Simulation summary

| Compound | Symmetry | Case | Theory | Result | experimental value |
|---|---|---|---|---|---|
| RhSi | P21/c | - | PBE | formation energy from the elements -0.80 eV/atom | RhSi (P213): formation enthalpy = -122.17 kJ/mol |
| Rb2CuInBr6 | Fm-3m | - | r²SCAN+rVV10 | calculated density 4.61 g/cm3; decomposition energy (negative if stable) 30 meV atom⁻¹; atomisation energy per atom 3.01 eV/atom | - |
| Ti3FeIr4B2 | P4/mbm | - | r2SCAN | maximum atomic magnetic moment μ_max 1.44 μ_B; magnetisation μ0M 0.00 T; magnitude of the spin polarization at the Fermi level 0.0 %; energy of the lowest non-ferromagnetic order relative to the ferromagnetic state -9 meV per magnetic atom | - |
| Cu2Mn3O8 | C2/m | - | a Pourbaix diagram (r²SCAN+rVV10, with tabulated energies of ions and oxides) | maximum percentage of non-O, non-H atoms lost to dissolution or gas evolution at pH 14 from 0.6 to 1.5 V 100 %; Pilling–Bedworth ratio for the O-containing solids formed at the material's least stable point from 0.6 to 1.5 V at pH 14 0.0; max. ΔG_pbx (pH 14, 0.6 to 1.5 V) 0.17 eV/atom | - |
| CsTl2Br2Cl | I4/mmm | - | r2SCAN | calculated band gap 3.23 eV | - |
| K2PdCl4 | P4/mmm | start: r²SCAN | G0W0 from r²SCAN | lowest direct QP gap from one-shot GW starting from r2SCAN 4.25 eV; offset of the smallest direct gap above the band gap in G0W0 starting from r2SCAN 0.24 eV | optical gap = 1.83 eV (single crystal, 8 K, optical absorption) |
| Tl2GeTeO6 | R3 | - | r2SCAN | volume per atom 17.5 Å³/atom | - |
| La3Sn4 | Cmcm | - | r2SCAN | magnetization M 0.00 μB per atom | - |